We ran r²SCAN on La6C3F2 [C2/m] and found that its field gradient Vzz (F) is -0.05 ×10²¹ V/m² and its field gradient's asymmetry (F) is 0.06.
When Ga₄PdIr₃Sr₂ [No. 115] is calculated with r²SCAN, the states at Fermi level with spin-orbit coupling is 0.41 per eV per atom.
We ran r²SCAN on Al₉Ga₂Ca₃ [No. 71] and found that its electrons per atom (filled shells, Ga 4s) is 1.2, its band centre from the Fermi level (filled shells, Ga 4s) is -6.33 eV, its electrons per atom (filled shells, Ga 4p) is 2.3, its band centre from the Fermi level (filled shells, Ga 4p) is -3.72 eV, its electrons per atom (filled shells, Al 3p) is 2.3 and its band centre from the Fermi level (filled shells, Al 3p) is -3.27 eV.
When Y₆SiTe₃S₂ [No. 12] is calculated with r2SCAN+rVV10, the permittivity at 633 nm (ε1) is 2.7 and the permittivity at 633 nm (ε2) is 9.0.
When Zn₄Ag₃Pd [No. 53] is calculated with r²SCAN, the permittivity at 633 nm (ε1) is -14 and the permittivity at 633 nm (ε2) is 11.
We ran r²SCAN on Pt₃RhLa₂Ge₄ [No. 115] and found that its site moments (Rh) is 0.35 μB.
When NiNb₂Te₂Se₄ [No. 12] is calculated with r2SCAN+rVV10, the electrons per atom (filled shells, Ni 3d) is 8.8, the band centre from the Fermi level (filled shells, Ni 3d) is -1.86 eV, the electrons per atom (filled shells, Nb 4d) is 4.1, the electrons per atom (filled shells, Te 5s) is 1.8, the band centre from the Fermi level (filled shells, Te 5s) is -11.35 eV and the electrons per atom (filled shells, Te 5p) is 4.1.
When K₂SeI₂Br₄ [No. 87] is calculated with r2SCAN+SOC, the valence spin splitting is 0.00 meV, the valence spin splitting coefficient α is 0.00 eV Å, the conduction spin splitting is 0.00 meV and the conduction spin splitting coefficient α is 0.00 eV Å.
When CuPbKCl₆ [No. 5] is calculated with r2SCAN+rVV10, the magnetic moment is 0.00 μB per atom.
We ran r²SCAN on In₂Ag₄CaBa [No. 166] and found that its electrons per atom (filled shells, Ba 5p) is 6.0, its band centre from the Fermi level (filled shells, Ba 5p) is -14.16 eV, its electrons per atom (filled shells, Ag 4d) is 9.8, its band centre from the Fermi level (filled shells, Ag 4d) is -5.09 eV, its electrons per atom (filled shells, In 5s) is 1.5 and its band centre from the Fermi level (filled shells, In 5s) is -5.76 eV.
We ran r²SCAN on Al₂Cu₄TiSc [No. 141] and found that its nearest neighbours (Ti–Cu) is 2.57 Å, its nearest neighbours (Cu–Al) is 2.60 Å and its nearest neighbours (Sc–Cu) is 2.68 Å.
We ran r²SCAN on hcp Re [No. 194] and found that its shear modulus is 182 GPa, its Young's modulus is 472 GPa, its Poisson ratio is 0.30, its density is 21 g/cm³, its hydrostatic bulk modulus is 388 GPa and its universal anisotropy index is 0.13. Experiment gives it a shear modulus of 176 GPa (polycrystal, 293 K), a Young's modulus of 460 GPa (hcp, 293 K), a Poisson's ratio of 0.26 (hexagonal, polycrystal, derived from measured elastic moduli), a density of 21 g/cm³ (hex) and a bulk modulus of 360 GPa (hexagonal close-packed, ultrasonic).
We ran r²SCAN on PtRh₃B [No. 12] and found that its magnetisation is 0.40 T and its spin polarisation at Fermi level is -24 %.
When Fe₆Ca₂P₅ [No. 139] is calculated with r²SCAN, the states at the Fermi level per eV per atom of its element (Ca 3d) is 0.090, the states at the Fermi level per eV per atom of its element (Fe 3d) is 0.54 and the states at the Fermi level per eV per atom of its element (P 3p) is 0.14.
We ran r²SCAN on Pd₄Nb₅As₄ [No. 87] and found that its mean Bader charge (Nb) is 1.01 e, its mean Bader charge (Pd) is -0.38 e and its mean Bader charge (As) is -0.87 e.
We ran r2SCAN+U on UPbCl₆ [No. 163] and found that its effective density of valence states at 300 K is 2.4e+20 per cm³, its distance to the next valence band of its spin is 0.00 eV and its distance to the valence top of the other spin is 0.75 eV.
We ran r²SCAN on Fe₂ScGe₂ [No. 139] and found that its electrons per atom (filled shells, Ge 4p) is 3.3 and its band centre from the Fermi level (filled shells, Ge 4p) is -3.70 eV.
When Cr₂Cs₃I₉ [No. 167] is calculated with r2SCAN+U+rVV10 shifted to the HSE06 gap, the refractive index at 589 nm (across c) is 2.84 and the refractive index at 589 nm (along c) is 2.66.
When CrBaSe₃ [No. 20] is calculated with r2SCAN+rVV10, the nearest neighbours (Cr–Se) is 2.48 Å and the nearest neighbours (Ba–Se) is 3.26 Å.
We ran r2SCAN+rVV10 on Ra(OH)₂·H₂O [No. 26] and found that its mean Bader charge (Ra) is 1.67 e, its mean Bader charge (O) is -1.33 e and its mean Bader charge (H) is 0.58 e.
We ran r²SCAN on PdCa₄ [No. 72] and found that its interband ε2 (3 eV) is 1.9 and its interband ε2 (5 eV) is 2.9.
When SnPb₃Se₄ [No. 123] is calculated with r2SCAN+rVV10, the absorption of a small sphere in water (400 to 700 nm) is 5.5 μm²/μm³ and the absorption of a small sphere in water (700 to 1350 nm) is 1.4 μm²/μm³.
We ran r2SCAN+U on AlCoMg₁₄O₁₆ [No. 47] and found that its formation energy is -2.91 eV per atom.
We ran r2SCAN+rVV10 shifted to the HSE06 gap on Cd7ZnTe8 [F-43m] and found that its direct absorption at 589 nm is 4.4 per μm and its efficiency of an ideal solar cell 0.5 μm thick by direct absorption is 28.6 %.
When WMnCa₂O₆ [No. 146] is calculated with r2SCAN+U, the mean Bader basin volume (Ca) is 11.9 Å³, the mean Bader basin volume (Mn) is 9.7 Å³, the mean Bader basin volume (W) is 8.5 Å³ and the mean Bader basin volume (O) is 13.6 Å³.
We ran r²SCAN on W₂Ag₂O₇ [No. 12] and found that its electron mass (at 16° from a) is 0.81 m_e, its electron mass (at 16° from the normal to the ab plane) is 3.5 m_e and its electron mass (along b) is 10 m_e.
When Ca₃SbAs [No. 64] is calculated with r2SCAN+rVV10, the mean Bader basin volume (Ca) is 16.0 Å³, the mean Bader basin volume (Sb) is 56.0 Å³ and the mean Bader basin volume (As) is 43.9 Å³.
When ThOBr [No. 166] is calculated with r2SCAN+rVV10, the electrons per atom (filled shells, Th 6d) is 1.7, the band centre from the valence band top (filled shells, Th 6d) is -4.81 eV, the electrons per atom (filled shells, Th 5f) is 0.7, the band centre from the valence band top (filled shells, Th 5f) is -3.25 eV, the electrons per atom (filled shells, O 2p) is 4.6 and the band centre from the valence band top (filled shells, O 2p) is -6.24 eV.
When Sn₂InSbSe₅ [No. 36] is calculated with r2SCAN+rVV10, the hole density of states mass is 2.1 m_e, the effective density of valence states at 300 K is 7.9e+19 per cm³ and the distance to the next valence band is 0.06 eV.
We ran r²SCAN on NbHfP [No. 62] and found that its bulk modulus is 186 GPa.
We ran r²SCAN on NaAg2IrCl6 [R-3] and found that its field gradient Vzz (Na) is -0.055 ×10²¹ V/m², its field gradient's asymmetry (Na) is 0.00, its quadrupole coupling size (Na) is 0.137 MHz, its highest NQR line (Na) is 0.069 MHz, its field gradient Vzz (Ag) is 7.52 ×10²¹ V/m² and its field gradient's asymmetry (Ag) is 0.00.
When Na₂CdS₂O₈ [No. 15] is calculated with r²SCAN, the elastic constant (C46) is -0.9 GPa.